First-principles data

crystal  space group  case  measured  functional  remark  result
L12 NiFe3 (111) surface  Pm-3m  8.0-Å-thick slab  -  PBEsol  -  net spin moment 1.96 μ_B/atom
anti-CdI2-type Ta2C  -  neutral interstitial Ta, 27-site supercell, μ_C at the C-rich limit  -  optB88-vdW  doubtful: it includes the strain energy of another functional's geometry  formation energy E_f 11.09 eV
SnIn3Au2  R3m  Cd-for-Sn substitution, 1 in every 4 substituted  -  PBE  doubtful: it includes the strain energy of another functional's geometry  substitutional energy -0.19 eV
AuCoMoTi  P4mm  -  -  SevenNet-l3i5 (machine-learned potential)  -  mean atomic volume 15.1 Å^3/atom
CdAs2O6  P-31m  -  volume 10.91 Å³/atom (293 K, diffraction)  MACE-MPA-0 (machine-learned potential)  -  mean atomic volume 11.7 Å^3/atom
2H-MoTe2  -  two-dimensional crystal, 3 ML  MoTe2 (P63/mmc): electron affinity 4.14 eV (film, 5.6 nm, UPS valence edge combined with the Tauc gap)  PBEsol  -  CBM depth below vacuum 4.00 eV
Sr3LiSbO6  R-3c  Mn-for-Li substitution, 1 in every 4 substituted  -  PBE  -  substitutional energy 3.37 eV
FeLaSi  P4/nmm  -  -  PBEsol  -  DOS within ~0.4 eV of EF 0.906 states/eV per atom
MoWTe4  P-6m2  Cl-for-Te substitution (next to 3 Mo), 1 in every 16 substituted  -  MS2  doubtful: it includes the strain energy of another functional's geometry  substitutional energy 0.17 eV
Si3Ge2Sn  P3m1  -  -  r2SCAN  doubtful: it includes the strain energy of another functional's geometry  ΔHf 0.11 eV atom⁻¹
K3P (0001) surface  P63/mmc  15.2-Å-thick slab  -  PBE  -  IP 2.10 eV
ScInO3 (100) surface  C2/m  17.5-Å-thick slab  -  vdW-DF-C09  doubtful: it includes the strain energy of another functional's geometry  E_surf 1.34 J m⁻²
HfZrPb2O6  I4/m  -  -  optB88-vdW  -  electron effective mass 0.31 m_0
AlBNP (11-20) surface  P3m1  11.1-Å-thick slab  -  PET-OMat-S (machine-learned potential)  -  E_surf 1.22 J m⁻²
SnSi4C5  R3m  neutral C vacancy (site 4 of 5), 40-site supercell  -  r2SCAN  doubtful: the moment doesn't fit the electron count, so bands are partly filled on this k-mesh  net μ_spin per cell 1.125 Bohr magnetons; largest single-site spin moment (m_max) 0.211 Bohr magnetons
V2CO2  I-4m2  sheet, 1 layer  -  PBE+D3(BJ)  -  net spin moment 0.15 μ_B/atom
B2 AlIr  -  -  a = 2.987 Å  PBEsol  -  a 2.991 angstrom
Hg6Au2S3O  Pmm2  -  -  PBE+D3(BJ)  -  ρ_calc 10.43 g/cm³; average nearest-neighbor distance 2.398 angstrom; a 6.732 angstrom; b 7.844 angstrom; unit-cell parameter c 5.153 angstrom; average distance from O to its 2 nearest neighbors 2.133 angstrom
Mo2W5 (100) surface  Fmmm  7.9-Å-thick slab  -  PBEsol  -  vacuum work function 4.32 eV
ZrHfO4 (010) surface  Pc  5.1-Å-thick slab  -  PBEsol  doubtful: it includes the strain energy of another functional's geometry  E_surf 1.71 J m⁻²
Cu2O  Pn-3m  neutral H interstitial, 24-site supercell, μ_O at the O-rich limit  -  PBEsol  -  formation energy E_f 1.13 eV
WTaS4  -  two-dimensional crystal  -  r2SCAN  -  vacuum work function 5.99 eV
ε-FeSi (001) surface  -  8.8-Å-thick slab  -  optB86b-vdW  doubtful  vacuum work function 4.76 eV
willemite-II Si3N4  I-43d  Sb-for-Si substitution, Sb doping level: 8.33%  -  HSE06  doubtful  net μ_spin per cell 0.996 Bohr magnetons
TaAlLi4O6 (010) surface  Amm2  10.3-Å-thick slab  -  HSE06@PBE  -  CBM depth below vacuum 1.15 eV
GaAlSbBi  -  slab cut parallel to the (11-20) plane, thickness t ≈ 9 Å (ordered-cell indices), As substitution at the outermost Bi sites  -  PBE  -  average nearest-neighbor distance 2.608 angstrom; separation of the outermost nuclei along the surface normal 7.010 angstrom; distance from a substituent to the closest unsubstituted atom of the slab 2.487 angstrom
TiSi (010) surface  Cmmm  6.2-Å-thick slab  -  PBEsol  -  vacuum work function 3.65 eV
MgZn2O3  C2/m  neutral Zn vacancy (site 2 of 2), 24-atom cell  MgZn2O3 (alloy, P63mc): band gap 3.99 eV (film, optical transmission)  HSE06  -  computed largest eigenvalue gap in the neighborhood of the Fermi level 3.016 eV; computed HOMO-LUMO energy gap ΔEHL 0.000 eV; net μ_spin per cell 2 Bohr magnetons; largest single-site spin moment (m_max) 0.240 Bohr magnetons
GeSiO4  P21/c  -  -  PBE  -  minimum nearest-neighbour distance 1.767 angstrom
AuPtBa2As2  P-6m2  neutral Au vacancy, supercell size: 24 atoms, reference: pure elements  -  PET-OMAD-S (machine-learned potential)  -  formation energy E_f 0.91 eV
SnZn6La2Ge2  Amm2  -  -  PBEsol  -  ΔHf -0.44 eV atom⁻¹
Bi4Sb2Se6Te3  -  sheet  -  HSE06  doubtful: it includes the strain energy of another functional's geometry  alloy formation energy referenced to the corresponding Bi2Se2Te and Sb2Se2Te sheets -4.488 meV atom⁻¹